Experiment gives FeO (Fm-3m) a volume of 10.12 Å³/atom (298 K, diffraction). According to rev-vdW-DF2, wüstite (FeO) has a cell volume per atom of 9.6 A^3/atom.

Experimentally, IrS2 (Pnma) has a formation enthalpy of -138 kJ/mol. According to vdW-DF3-opt2, the iridium sulfide IrS2 [Pnma] has a formation energy per atom of -0.49 eV atom⁻¹.

According to r2SCAN-L, the neodymium telluride NdTe2 [P4/nmm] has a formation energy per atom of -1.40 eV atom⁻¹.

At the OFR2 level, paraelectric SbSI [Pnma] shows an isotropic modulus of rigidity of 10.7 GPa, an E_iso of 26.6 GPa, an isotropic Poisson ratio ν of 0.243, a c11 of 25.4 GPa, a c12 of 8.9 GPa and a c13 of 7.0 GPa.

As measured, HfRu (Pm-3m) has a = 3.225 Å (diffraction). At the PBE0 level, B2 HfRu [Pm-3m] shows an a-axis length of 3.231 Å.

As measured, TiCo (Pm-3m) has a formation enthalpy of -82.6 kJ/mol (298 K, direct synthesis calorimetry). According to vdW-DF2, CsCl-type TiCo has a formation energy per atom of -0.43 eV atom⁻¹.

According to optB86b-vdW, Eu2ZnGe2OS6 [P-42_1m] (remark: in its own antiferromagnetic order) has a net spin moment of 0.00 μB/atom.

As measured, ZnSb2O6 (P42/mnm) has a band gap of 3.31 eV (single crystal, 295 K, UV-vis absorption edge). At the G₀W₀@r2SCAN, plus r2SCAN's shift by spin-orbit coupling level, ZnSb2O6 [P4_2/mnm] (r2SCAN-optimized structure) shows a calculated E_gap of 3.25 eV.

As measured, YAlO3 (Pnma) has a bulk modulus of 192 GPa (GdFeO3-type perovskite, isothermal, from high-pressure compression). According to DFT-HSE06, the yttrium aluminum oxide YAlO3 [Pnma] has a bulk elastic modulus of 210 GPa.

Measurements on MnWO4 (P2/c) find a volume of 11.58 Å³/atom (diffraction). According to PBE+D3, huebnerite MnWO4 (remark: D3 may have made this false) has a cell volume per atom of 11.3 A^3/atom.

According to optB88-vdW, K2Si2O5 [Cc] has an a-axis length of 16.258 Å, a unit-cell edge length b of 11.302 Å, a lattice parameter c of 9.930 Å and a unit-cell angle β of 115.67 deg.

At the LAK level, PbBrF [P4/nmm] shows a calculated smallest valence-to-conduction band separation at the same k-point of 3.08 eV.